First-principles data

- LiSbS2 (R-3m): DFT-PBEsol E_f -0.70 eV/atom
- InGaS2 (P-6m2): PBE+D3(BJ) E_f -0.64 eV/atom
- Cs2AgBiI6 (P4/mmm): DFT-r2SCAN E_f -1.10 eV/atom
- KCuNbN2 (P-4m2): PET-OMat-S (machine-learned potential) E_f -0.25 eV/atom
- PbVO2Se (P4/mmm): DFT-PBE E_f -1.18 eV/atom
- cubic perovskite potassium metaniobate: r2SCAN+D3(BJ)-ATM E_f -2.80 eV/atom [experiment: KNbO3 (orthorhombic perovskite, Amm2): formation enthalpy = -1336 kJ/mol, or -2.769 eV/atom (powder, 298 K, oxide melt solution calorimetry with thermochemical cycle)]
- Hf2Nb3N5 (R-3m): DFT-PBEsol (remark: doubtful: it includes the strain energy of another functional's geometry) E_f -1.71 eV/atom
- Li2Ca4HgCd (R-3m): PBE+D3 E_f -0.29 eV/atom
- Ga4TeSe2S (P3m1): DFT (LDA) (remark: doubtful: it includes the strain energy of another functional's geometry) E_f -0.49 eV/atom
- Al3GaAs4 (R3m): PBE+D3(BJ) (remark: doubtful: it includes the strain energy of another functional's geometry) E_f -0.38 eV/atom
- Cd2MgZnTe4 (Aem2): DFT-PBEsol (remark: doubtful: it includes the strain energy of another functional's geometry) E_f -0.47 eV/atom
- SiSI2 (C2/m): rev-vdW-DF2 E_f -0.20 eV/atom